Computed values

BiTeI (space group P3m1) / r2SCAN+D4 / atomic volume 39 Å³/atom
Y10BC (space group C2/m) / SevenNet-l3i5 (machine-learned potential) / atomic volume 28 Å³/atom
CuAl2 (space group Cmmm) / EAM (force field) / atomic volume 15 Å³/atom; vs lab value: CuAl2 (I4/mcm): volume = 14.96 Å³/atom (diffraction)
PbVAsO6 (space group P312) / PBEsol / atomic volume 13 Å³/atom